In experiments on BaTiO3 (Amm2), a = 3.99, b = 5.669, c = 5.682 Å (diffraction, on the paper's own axes). In experiments on BaTiO3 (perovskite, P4mm), the density is 6.02 g/cm³. DFT-PBE gives orthorhombic perovskite barium metatitanate a ρ of 5.715 g/cm3, a mean nearest-neighbour (NN) spacing of 2.069 Å, a unit-cell edge length a of 3.982 Å, a unit-cell edge length b of 5.808 Å, a c of 5.859 Å and a closest interatomic contact involving titanium of 1.849 Å.
DFT (LDA) predicts that AlGa₂In₂As₅ [Imm2] has a volume per atom of 24.3 Å³ per atom.